DFT results

With r2SCAN, we obtain for cadmium replacing indium in wurtzite InAs (site fraction 1/18) a lattice parameter a of 4.306 Å, a lattice constant c of 7.080 Å, an average nearest-neighbor distance at the 4-coordinate dopant site of 2.636 Å and a relative change in mean atomic volume of -0.179 %.
Calculations on MgPbSn₂Te₄ (P2/m) with HSE06 yield a calculated largest E_g near the Fermi energy of 0.241 eV and a calculated energy separation between the highest filled and lowest empty states of 0.241 eV.
With MACE-MPA-0 (machine-learned potential), we obtain for V3Pt5 (Amm2) a mean atomic volume of 14.6 Å^3/atom.
Calculations on SrMg₂Pt (Cmcm) with r2SCAN yield a ΔE_f of -0.65 eV atom⁻¹.
With r2SCAN0, we obtain for Be₁₆PO₁₅ (Cm) a calculated largest E_g near the Fermi energy of 4.278 eV, a calculated energy separation between the highest filled and lowest empty states of 3.071 eV and a maximum site-projected spin moment of 0.360 μ_B.
With HSE06, we obtain for neutral oxygen at an interstitial site in Ta₇Ir (Pm3̄) (32-atom host supercell) a DOS near E_F (about ±0.4 eV) of 0.594 states/eV per atom.
With HSE06, we obtain for ordered LiInS₀.₅Te₁.₅ (C2) a calculated largest E_g near the Fermi energy of 2.250 eV and a calculated energy separation between the highest filled and lowest empty states of 2.250 eV.
With r2SCAN+rVV10, we obtain for Ba2SrZn2Ga2 (R-3m) a DOS near E_F (about ±0.4 eV) of 0.786 states/eV per atom.
Calculations on Ba₄Mg₄As₃PO₂ (Amm2) with HSE06 yield a ΔE_f of -1.54 eV atom⁻¹.
Calculations on the (110) surface of ScTiCo2 (Fm-3m) (4.3 Å film) with MACE-MPA-0 (machine-learned potential) yield a surface energy σ of 1.43 J m⁻².
With vdW-DF-C09, we obtain for the (110) LiBi surface (P4/mmm) (11.8 Å thick) (remark: doubtful) a work function Φ of 3.80 eV.
With HSE06, we obtain for tungsten replacing molybdenum in Cs₃MoO₃F₃ (R3) (site fraction 1/4) a calculated largest E_g near the Fermi energy of 5.541 eV and a calculated energy separation between the highest filled and lowest empty states of 5.541 eV.
With LDA, we obtain for ordered In₀.₇₅Al₀.₂₅As₀.₅Sb₀.₅ (Pmm2) a calculated energy separation between the highest filled and lowest empty states of 0.026 eV.
With TM, we obtain for iron replacing phosphorus in wurtzite-derived Mg₂PN₃ (site fraction 1/6) a calculated largest E_g near the Fermi energy of 1.186 eV and a calculated energy separation between the highest filled and lowest empty states of 0.193 eV. When undoped Mg2PN3 (Cmc21) is measured, the band gap is 5.0 eV (powder, diffuse reflectance).
With PBEsol, we obtain for ordered Cs₀.₆Rb₀.₄I (C2/m) a directionally averaged hole effective mass (harmonic mean) of 1.115 m₀, an isotropic shear modulus μ (Hill approximation) of 4.72 GPa, a VRH Young's modulus of 12.27 GPa, an isotropic Poisson ratio (VRH) of 0.301 and a polycrystalline longitudinal elastic wave velocity v_l of 2.090 km s⁻¹.
Calculations on Zr₂AuB₂ (Cmmm) with r2SCAN+SOC (remark: doubtful: it includes the strain energy of another functional's geometry) yield a ΔE_f of -0.83 eV atom⁻¹.
Calculations on the (11-20) surface of LiBa2CuP2 (P-6m2) (6.4 Å film) with PBEsol yield an E_vac − E_CBM of 2.59 eV.
Calculations on the (11-20) surface of Cd4ZnSSe4 (R3m) (4.2 Å film) with LDA yield an E_vac − E_CBM of 3.95 eV.
With AM05, we obtain for neutral copper at an interstitial site in Ca₆FeN₅ (P6₃/mcm) (24-atom host supercell) a DOS near E_F (about ±0.4 eV) of 0.289 states/eV per atom, a spin polarization near the Fermi level of 19.04 %, a total spin moment per cell of 5 μ_B and a maximum site-projected spin moment of 1.786 μ_B.
Calculations on the (100) RbTl₂F₇ surface (Cmmm) (3.4 Å thick) with HSE06 yield a surface energy σ of 0.34 J m⁻².
Calculations on the (010) ordered Ga₂Se₁.₅Te₁.₅ surface (Cm) (4.0 Å thick) with WC (remark: doubtful: it includes the strain energy of another functional's geometry) yield a surface energy σ of 0.33 J m⁻².
Calculations on B₅P₂AsBiSb (P1) with PET-MAD-S 1.6 (machine-learned potential) yield a ΔE_f of 0.09 eV atom⁻¹.
Calculations on the (110) YRhPdIn surface (F4̄3m) (4.7 Å thick) with r2SCAN yield a surface energy σ of 1.01 J m⁻².
Calculations on neutral hydrogen at an interstitial site in YNi₁₂ (I4/mmm) (26-atom host supercell) with r2SCAN yield a maximum host-atom displacement Δr_max of 0.051 Å.